First-principles data

Within PBE, a chlorine substitutional on oxygen (next to 2 Zr) in TiZrBa$_2$O$_6$ (P4mm) (1 out of 24) is found to have a lattice parameter along the a axis of 5.787 Å, a unit-cell edge length c of 4.470 Å, an average distance from the impurity site to the 2 nearest atoms of 2.488 Å and a relative change in volume per atom of 4.783 %.
Ni$_3$PtSi$_4$ (Pmc2$_1$) was studied in PBE, where its lattice parameter along the a axis equals 3.390 Å, its length of lattice vector b equals 11.50 Å and its unit-cell edge length c equals 5.332 Å.
Within PBE, GeSi$_4$ (C2/m) is found to have a lattice parameter along the a axis of 12.96 Å, a length of lattice vector b of 3.915 Å, a unit-cell edge length c of 9.566 Å, a D$_{calc}$ of 2.909 g/cm3, an average nearest-neighbor distance of 2.380 Å and a ∠(a, c) of the conventional cell of 119.5 deg.
Within PBEsol, a zinc substitutional on nickel (site 3 of 3) in NiCuS$_2$ (P3m1) (1 out of 9) is found to have a lattice parameter along the a axis of 3.615 Å, a unit-cell edge length c of 16.32 Å, an average distance from the impurity site to the 3 nearest atoms of 2.348 Å and a relative change in volume per atom of 1.126 %.
P substituting for Se (site 1 of 3) in Cd4ZnSe5 (I-4m2) (4% P) was studied in r2SCAN, where its lattice parameter along the a axis equals 4.240 Å, its unit-cell edge length c equals 30.52 Å, its average distance from the impurity site to the 4 nearest atoms equals 2.494 Å and its relative change in volume per atom equals -0.555 %.
Within PBEsol, Ni substituting for Ir in IrCuAl4 (I422) (1 in 4) is found to have a lattice parameter along the a axis of 6.013 Å, a unit-cell edge length c of 4.921 Å, an average distance from the impurity site to the 10 nearest atoms of 2.503 Å and a relative change in volume per atom of -1.653 %.
LuS (P63/mmc) was studied in PBEsol, where its lattice parameter along the a axis equals 3.605 Å, its unit-cell edge length c equals 6.789 Å, its D$_{calc}$ equals 8.996 g/cm3, its average nearest-neighbor distance equals 2.686 Å and its minimum atomic pair distance r$_{min}$ equals 2.686 Å.
A molybdenum substitutional on chromium (6-fold site) in Cr$_2$F$_5$ (C2/c) (1 out of 8) was studied in LDA, where its lattice parameter along the a axis equals 7.726 Å, its length of lattice vector b equals 7.268 Å, its unit-cell edge length c equals 7.013 Å, its average distance from the impurity site to the 6 nearest atoms equals 2.001 Å and its relative change in volume per atom equals 2.712 %.
SnZrSr$_2$O$_6$ (I4/m) was studied in r2SCAN, where its lattice parameter along the a axis equals 5.742 Å, its unit-cell edge length c equals 8.277 Å, its D$_{calc}$ equals 5.855 g/cm3, its average nearest-neighbor distance equals 2.174 Å and its average distance d$_{avg}$ from Sr to the 8 nearest atoms equals 2.747 Å.
PbZnO2 (P21/m) was studied in r2SCAN, where its lattice parameter along the a axis equals 5.204 Å, its length of lattice vector b equals 3.680 Å, its unit-cell edge length c equals 7.134 Å, its D$_{calc}$ equals 7.548 g/cm3, its average nearest-neighbor distance equals 2.032 Å and its ∠(a, c) of the conventional cell equals 101.2 deg.
Within PBE, TiZrSi$_4$ (F222) is found to have a lattice parameter along the a axis of 4.966 Å, a length of lattice vector b of 8.492 Å, a unit-cell edge length c of 8.808 Å, a D$_{calc}$ of 4.497 g/cm3, an average nearest-neighbor distance of 2.608 Å and a minimum atomic pair distance r$_{min}$ of 2.589 Å.
Within r2SCAN, a bismuth substitutional on cadmium in CdY$_2$S$_4$ (I4$_1$/amd) (1 out of 4) is found to have a lattice parameter along the a axis of 8.019 Å, a unit-cell edge length c of 11.29 Å, an average distance from the impurity site to the 4 nearest atoms of 2.697 Å and a relative change in volume per atom of 1.987 %.
Within PBE, a (001) film of TiMo (about 10 Å thick ({211} on the underlying cubic axes)) is found to have a lattice parameter along the a axis of 2.800 Å, a length of lattice vector b of 4.530 Å, an average nearest-neighbor distance of 2.567 Å and a vertical height h between the lowest and highest atoms of 8.518 Å.
Within PBE, body-centered cubic Zr is found to have a lattice parameter along the a axis of 3.574 Å, a D$_{calc}$ of 6.636 g/cm3, an average nearest-neighbor distance of 3.095 Å and an average distance d$_{avg}$ from Zr to the 8 nearest atoms of 3.095 Å. Measurements on it find a = 3.616 Å (β, bcc, high-temperature phase) and a density of 6.44 g/cm³ (β, bcc, high-temperature phase).
Within PBE, NiPdSi (P31m) is found to have a lattice parameter along the a axis of 6.155 Å and a unit-cell edge length c of 3.504 Å.
ZrTi2N3 (I4/mmm) was studied in PBE, where its lattice parameter along the a axis equals 3.108 Å and its unit-cell edge length c equals 13.14 Å.
A boron substitutional on carbon (site 1 of 2) in SiCO$_4$ (P1) (1 out of 4) was studied in PBEsol, where its lattice parameter along the a axis equals 4.452 Å, its length of lattice vector b equals 6.219 Å, its unit-cell edge length c equals 6.230 Å, its average distance from the impurity site to the 4 nearest atoms equals 1.459 Å and its relative change in volume per atom equals 2.749 %.
Within PBEsol, CdPbSSe (R3m) is found to have a lattice parameter along the a axis of 4.076 Å and a unit-cell edge length c of 19.92 Å.
SnSi$_2$Ge$_3$ (P3m1) was studied in PBEsol, where its lattice parameter along the a axis equals 4.049 Å, its unit-cell edge length c equals 9.956 Å, its D$_{calc}$ equals 4.615 g/cm3, its average nearest-neighbor distance equals 2.431 Å and its d$_{min}$ (non-H atoms only) equals 2.383 Å.
Within PBE, a nickel substitutional on copper in InCuS$_2$ (P6$_3$/mmc) (1 out of 8) is found to have a lattice parameter along the a axis of 3.934 Å, a unit-cell edge length c of 14.06 Å, an average distance from the impurity site to the 2 nearest atoms of 2.105 Å and a relative change in volume per atom of -0.213 %.
Within PBEsol, an indium substitutional on lithium in MgSr$_4$Li (I422) (1 out of 4) is found to have a lattice parameter along the a axis of 8.515 Å, a unit-cell edge length c of 7.009 Å, an average distance from the impurity site to the 10 nearest atoms of 3.529 Å and a relative change in volume per atom of -0.672 %.
WSiC$_2$ (R3m) was studied in PBE, where its lattice parameter along the a axis equals 3.110 Å, its unit-cell edge length c equals 16.87 Å, its D$_{calc}$ equals 8.318 g/cm3, its average nearest-neighbor distance equals 1.939 Å and its minimum atomic pair distance r$_{min}$ equals 1.878 Å.
CsCl-type AlIr was studied in PBEsol, where its lattice parameter along the a axis equals 2.993 Å, its D$_{calc}$ equals 13.57 g/cm3, its average nearest-neighbor distance equals 2.592 Å and its minimum atomic pair distance r$_{min}$ equals 2.592 Å. In the lab, it shows a = 2.987 Å and a density of 13.709 g/cm³ (X-ray).
NiCo$_5$Fe$_6$ (Cmmm) was studied in r2SCAN, where its lattice parameter along the a axis equals 4.021 Å, its length of lattice vector b equals 12.06 Å, its unit-cell edge length c equals 5.667 Å, its D$_{calc}$ equals 8.323 g/cm3, its average nearest-neighbor distance equals 2.450 Å and its minimum atomic pair distance r$_{min}$ equals 2.447 Å.